We ran PBEsol on ferroelectric orthorhombic HfO2 (-1% biaxial strain in the (001) plane) and found that its electron effective mass is 1.92 electron masses. We ran PBEsol on Cu4PbP10 (R3m) and found that its formation energy is -0.14 eV per atom. We ran PBE on WSiC2 (P3m1) and found that its density of states within about 0.2 eV of the Fermi level is 0.350 states/eV per atom. We ran SevenNet-l3i5 (machine-learned potential) on NiAs-type CrTe (P6_3/mmc) (-1.2% biaxial strain in the (11-20) plane) and found that its energy relative to the unstrained cell is 1.417 meV/atom and its mean in-plane stress, positive in tension is -0.809 GPa. We ran r²SCAN on Lu2Ge2O5 (P-3m1) and found that its electron effective mass is 0.44 electron masses. We ran PBE on MnNiPI (P3m1) and found that its volume is 18.5 Å³ per atom. We ran SevenNet-l3i5 (machine-learned potential) on CO2 (P6_422) and found that its volume is 8.4 Å³ per atom. Experimentally, CO2 (Pa-3) has a volume of 14.82 Å³/atom (150 K, diffraction). When Ti2VMn2Zn3 (Amm2) (+1% biaxial strain in the (001) plane) is calculated with PBEsol (remark: doubtful), the magnetic moment is 0.43 μB per atom. We ran PBE+D3(BJ) on LiBiO2 (P4mm) (+4.5% biaxial strain in the (100) plane, other dimensions held) and found that its mean distance to the nearest neighbour is 2.082 Å, its shortest distance from Li to its first shell of neighbours is 2.004 Å and its longest distance from Li to its first shell of neighbours is 2.068 Å. We ran r²SCAN+D3(BJ) on fluorite MgF2 (remark: doubtful) and found that its lowest optical phonon at the zone centre (negative if imaginary) is 282.2 cm⁻¹. When CsCl-type YZn is calculated with PBE (remark: without LO-TO splitting), the highest zone-center phonon is 142 cm⁻¹. When a 2D slab of WTe2 is calculated with PBE0@PBE, the electron affinity is 3.07 eV. We ran PBEsol on ordered Zr0.5Ti0.5PdSn (P-4m2) (at 6 GPa) and found that its lattice constant a is 4.340 Å, its lattice constant c is 6.140 Å, its density is 8.462 g/cm³, its mean distance to the nearest neighbour is 2.649 Å, its shortest distance from Zr to its first shell of neighbours is 2.685 Å and its longest distance from Zr to its first shell of neighbours is 2.685 Å. When BTiN2Cl (I-4m2) is calculated with PBEsol, the hole mass (harmonic mean over directions) is 0.778 m_e, the shear modulus (Hill average) is 30.33 GPa, the Young's modulus (Hill average) is 85.21 GPa, the elastic constant C11 is 177.4 GPa and the elastic constant C12 is 151.8 GPa. We ran r²SCAN on a 2D slab of ordered AlTe0.25Se0.5S0.25 and found that its hole mass (harmonic mean over directions) is 0.252 m_e. We ran rigid-ion Morse (force field) on tausonite (SrTiO3) (+1.6% biaxial strain in the (001) plane) and found that its volume is 12.3 Å³ per atom. In the lab, unstrained SrTiO3 (Pm-3m) shows a volume of 11.91 Å³/atom (diffraction).